KO6ScSn2 (space group Pmm2) (+1.5% equibiaxial strain in (010)) was studied in PET-OMat-S (machine-learned potential), where its volume per atom equals 14.3 Å³ per atom. Within GFN1-xTB (tight binding), AlB3N3P (space group Pmm2) (remark: doubtful) is found to have a hole effective mass mh* harmonically averaged over directions of 0.919 m_0. Within Stillinger-Weber (force field), zinc-blende SZn (space group F-43m) (-1.5% equibiaxial strain in (001)) is found to have an energy relative to the unstrained structure of 2.750 meV/atom and an average in-plane stress (tensile positive) of -1.600 GPa. CaGe2O5 (space group P-1) (+3% uniaxial strain along [010], other dimensions held) was studied in DFT (r2SCAN), where its effective mass of electrons equals 0.34 m_0. O5Ta2 (space group C2/m) was studied in DFT-PBE, where its hole effective mass mh* harmonically averaged over directions equals 1.302 m_0. Within GFN1-xTB (tight binding), Se2Zr (space group P-3m1) (remark: doubtful: it relaxed to a cell whose proportions differ from the given one's by over 8%) is found to have an E − E(P42/nmc) of -12.51 meV/atom. When BN2Na3 (P21/c) is measured, a = 5.724, b = 7.944, c = 7.893 Å (X-ray powder diffraction, on the paper's own axes). When unstrained BN2Na3 (monoclinic, P21/c) is measured, the density is 2.15 g/cm³ (X-ray density from lattice parameters). Within DFT (r2SCAN), BN2Na3 (space group P2_1/c) (-1.6% equibiaxial strain in (100)) is found to have a lattice constant a of 5.713 Å, a unit-cell parameter b of 7.759 Å, a lattice constant c of 7.687 Å, a ρ of 2.248 g/cc, a mean nearest-neighbor separation of 1.885 Å and a shortest N nearest-neighbour distance of 1.345 Å. O2Sr (space group I4/mmm) was studied in DFT-PBE, where its wavenumber of the lowest-lying optical phonon at the Brillouin zone centre (negative if imaginary) equals -25.83 1/cm. AgNSe3 (space group R3c) was studied in DFT-PBE (remark: doubtful: it relaxed to a cell whose proportions differ from the given one's by over 8%; without LO-TO splitting), where its highest optical phonon frequency at Γ equals 589 1/cm. In experiments on unstrained CrVO4 (Cmcm), the ordered moment is 2.1 μB (for Cr, 4.2 K). CrVO4 (space group Cmmm) (-3% uniaxial strain along [001]) was studied in DFT-PBE, where its electronic DOS in a window of about ±0.2 eV centered on the Fermi energy equals 0.380 states/eV per atom, its spin polarization P close to the Fermi level equals 90.00 %, its maximum local spin moment equals 2.279 Bohr magnetons, its energy relative to the unstrained structure equals 10.59 meV/atom and its stress along the uniaxial loading direction (positive for tension) equals -11.24 GPa. Within DFT-PBE, CoMnNiPd (space group Pmm2) (+1% equibiaxial strain in (010)) is found to have an electronic DOS in a window of about ±0.2 eV centered on the Fermi energy of 0.758 states/eV per atom, a mean Fermi velocity ⟨vF⟩ of 2.877 10⁵ m/s, a spin polarization P close to the Fermi level of -60.49 %, a maximum local spin moment of 3.646 Bohr magnetons, an energy relative to the unstrained structure of 1.358 meV/atom and an average in-plane stress (tensile positive) of 1.306 GPa. In2GaAl2P5 (space group R3m) was studied in DFT-PBEsol, where its volume per atom equals 22.3 Å³ per atom.